* InN4Sc2Y in P2/m, No. 10: GW (G₀W₀@r²SCAN) theoretical maximum gap around the Fermi energy 1.645 eV, theoretical energy gap between occupied and unoccupied states 1.645 eV
* GaInO4Zn in R3m, No. 160: DD-r²SCANH theoretical maximum gap around the Fermi energy 3.728 eV, theoretical energy gap between occupied and unoccupied states 3.728 eV; vs measured: GaInO4Zn (phase not stated): band gap 3.4 eV
* Ge3NiPt2Ti3 in Imm2, No. 44, Al substituting for Ge (next to 2 Ni, 2 Pt and 6 Ti), 1 in 12: DFT (r2SCAN) theoretical maximum gap around the Fermi energy 0.795 eV, theoretical energy gap between occupied and unoccupied states 0.000 eV
* InNbO4 in P2/c, No. 13: hybrid DFT (HSE06) theoretical maximum gap around the Fermi energy 4.806 eV, theoretical energy gap between occupied and unoccupied states 4.806 eV
* monoclinic Cu2SiS3 in Cc, V substituting for Si, 25% V: r²SCAN50 (remark: doubtful) theoretical maximum gap around the Fermi energy 3.729 eV, theoretical energy gap between occupied and unoccupied states 3.729 eV; vs measured: undoped Cu2SiS3 (Cc): band gap 2.56 eV (powder)
* AlIn6P7 in C2, No. 5: hybrid DFT (HSE06) theoretical maximum gap around the Fermi energy 1.716 eV, theoretical energy gap between occupied and unoccupied states 1.716 eV
* gittinsite (CaO7Si2Zr): hybrid DFT (HSE06) theoretical maximum gap around the Fermi energy 6.622 eV, theoretical energy gap between occupied and unoccupied states 6.622 eV
* CaOCl, neutral O vacancy in a sheet, 24-atom cell: HISS theoretical maximum gap around the Fermi energy 6.550 eV, theoretical energy gap between occupied and unoccupied states 6.550 eV
* BaKSb in P63/mmc, No. 194, Ca substituting for Ba, 1 in 12: HSE03 theoretical maximum gap around the Fermi energy 0.699 eV, theoretical energy gap between occupied and unoccupied states 0.699 eV
* AgCa2Cl6Li in R3, No. 146: DFT-PBEsol theoretical maximum gap around the Fermi energy 3.639 eV, theoretical energy gap between occupied and unoccupied states 3.639 eV
* Rb2FeSe2O6 in R-3m, Cu substituting for Fe, 1 in 4: DFT-PBEsol (remark: doubtful) theoretical maximum gap around the Fermi energy 0.606 eV
* Zn5SSe3Te in P1, neutral Se vacancy (site 3 of 3), 30-atom cell: DFT-PBEsol theoretical maximum gap around the Fermi energy 1.574 eV, theoretical energy gap between occupied and unoccupied states 1.574 eV
* Ge5Si in P21, No. 4, P substituting for Si, 1 in 4: DFT-PBEsol theoretical maximum gap around the Fermi energy 0.250 eV, theoretical energy gap between occupied and unoccupied states 0.000 eV
* CsK2Au3Sb2 in R-3m: DD-r²SCANH theoretical maximum gap around the Fermi energy 1.649 eV, theoretical energy gap between occupied and unoccupied states 1.649 eV
* CaIn2PbCl6 in R3, neutral Xe interstitial, 30-atom cell: DFT-PBEsol theoretical maximum gap around the Fermi energy 2.194 eV, theoretical energy gap between occupied and unoccupied states 2.194 eV
* AcBiK2Se4 in P2/m, No. 10, neutral Se interstitial, 32-atom cell: ωB97X theoretical maximum gap around the Fermi energy 6.516 eV, theoretical energy gap between occupied and unoccupied states 6.516 eV